At the GGA-PBEsol level, a (001) film of AuAgIn (about 9 Å thick) shows an a-axis length of 3.570 angstrom, a mean NN distance of 2.759 angstrom and an out-of-plane distance between the outermost atoms of 6.904 angstrom. According to r²SCAN, Ag2 Pd3 Sn1 (space group P2/m) has an a-axis length of 4.719 angstrom, a length of lattice vector b of 5.997 angstrom and a c-axis lattice parameter of 7.147 angstrom. At the GGA-PBEsol level, Cd substituting for Ti in Ti2Pd3 (space group C2/m) (1 in 12) shows an a-axis length of 4.654 angstrom, a length of lattice vector b of 14.19 angstrom, a c-axis lattice parameter of 4.593 angstrom, an avg. dopant–NN distance (12 neighbors) of 2.875 angstrom and a relative variation of the volume per atom of 0.654 %. At the r²SCAN level, Ga1 In3 N4 (space group P4̄m2) shows an a-axis length of 3.434 angstrom and a c-axis lattice parameter of 9.806 angstrom. At the r²SCAN level, Au2 Pd6 Zr1 (space group C2/m) shows an a-axis length of 8.889 angstrom, a length of lattice vector b of 4.067 angstrom, a c-axis lattice parameter of 8.378 angstrom, a ρ_calc of 12.96 g/cc, a mean NN distance of 2.760 angstrom and a lattice parameter β (conventional cell) of 108.0 deg. According to GGA-PBEsol, a Cl_S center in In2 S2 Te1 (space group I4₁md) (1 in every 12 substituted) has an a-axis length of 7.570 angstrom, a c-axis lattice parameter of 10.90 angstrom, an avg. dopant–NN distance (3 neighbors) of 2.808 angstrom and a relative variation of the volume per atom of 0.373 %. At the HSE06 level, Al6 As5 Sb1 (space group R3) shows an a-axis length of 7.041 angstrom and a c-axis lattice parameter of 20.05 angstrom. According to r²SCAN, wurtzstannite copper zinc germanium sulfide has an a-axis length of 7.414 angstrom, a length of lattice vector b of 6.482 angstrom and a c-axis lattice parameter of 6.170 angstrom. Measurements on it find a = 7.509, b = 6.479, c = 6.192 Å (powder, on the paper's own axes).